First-principles data

cubic SrVO3 (Pm-3m)
functional: DFT-PBEsol
atomic volume: 11.1 Å^3/atom
experiment: volume 11.32 Å³/atom (diffraction)

ordered AlSe0.5S0.5 (#187)
functional: PBE+D3(BJ)
atomic volume: 22.9 Å^3/atom

KYS2 (#166), [1-100] axis strained uniaxially by +3%
functional: MACE-MPA-0 (machine-learned potential)
atomic volume: 26.7 Å^3/atom
experiment: unstrained KYS2 (R-3m): volume 25.54 Å³/atom (293 K, diffraction)

Sn (#194)
functional: AM05
atomic volume: 35.3 Å^3/atom
experiment: Sn (I41/amd): volume 27.05 Å³/atom (diffraction)